## Ba2ZrSnO6 (P4/mmm)
SevenNet-l3i5 (machine-learned potential) results
cell volume per atom: 15.0 Å3/atom

## CsCu3S2 (P-3m1)
DFT (r2SCAN) results
cell volume per atom: 27.3 Å3/atom

## vacancy-ordered double perovskite Cs2SnI6
PET-OMat-S (machine-learned potential) results
cell volume per atom: 48.8 Å3/atom
measured: volume 43.67 Å³/atom (293 K, diffraction)

## Li2Ga (Cmcm), +1.5% biaxial strain in the (010) plane
DFT (r2SCAN) results
remark: doubtful
cell volume per atom: 15.4 Å3/atom
measured: unstrained Li2Ga (Cmcm): volume 15.83 Å³/atom (diffraction)

## Cr4GeO8 (C2/m)
PBE+U results
cell volume per atom: 11.7 Å3/atom

## Pb3CrO4F (I4/mcm)
PBE+U results
cell volume per atom: 15.9 Å3/atom

## A15 Zr3Sn (Pm-3n)
MACE-MPA-0 (machine-learned potential) results
cell volume per atom: 21.9 Å3/atom
measured: volume 22.31 Å³/atom (diffraction)

## SiGe7 (P-43m)
GFN1-xTB (tight binding) results
cell volume per atom: 24.0 Å3/atom

## LaNi2Zn (P63/mmc), +1.2% biaxial strain in the (0001) plane
MACE-MPA-0 (machine-learned potential) results
cell volume per atom: 16.8 Å3/atom

## LiPbI3 (Pm-3m)
PET-OMAD-S (machine-learned potential) results
cell volume per atom: 47.9 Å3/atom

## Mn2NCl (P3m1), no spin
DFT-PBEsol results
cell volume per atom: 11.6 Å3/atom

## vacancy-ordered double perovskite Cs2SnBr6
DFT-PBEsol results
cell volume per atom: 35.1 Å3/atom